Simulation summary

Task: estimate the PBE result for PbSb2O6 [P-31m] (at 1.5 GPa).
Answer: lowest ω_opt(Γ) (< 0 if imaginary) 74.94 cm^-1, ⟨ε∞⟩ 4.461, mean long-wavelength refractive index 2.112 and birefringence (ne − no) -0.050
Measurements on PbSb2O6 (P-31m) at ambient pressure find a refractive index of 2.092 (at 589 nm, in the basal plane, immersion in Cargille liquids).

Task: estimate the PBE+U result for Mg2FeAs2O8 [P21/c].
Answer: maximum site-projected spin moment 3.770 μ_B

Q: What does PBEsol give for CrAu4 [I4/m] (spins ferromagnetic)?
A: The average DOS within approximately ±0.4 eV of the Fermi level is 0.553 states/eV per atom, the spin polarization P close to the Fermi level is 38.89 % and the maximum site-projected spin moment is 3.543 μ_B.
As measured, CrAu4 (Au4X structure, I4/m) has an ordered moment of 3.2 μB (for Cr, literature magnetic measurement).

Q: What does PBEsol give for Ge2Pt3Zn3 [#6]?
A: The average DOS within approximately ±0.2 eV of the Fermi level is 0.321 states/eV per atom.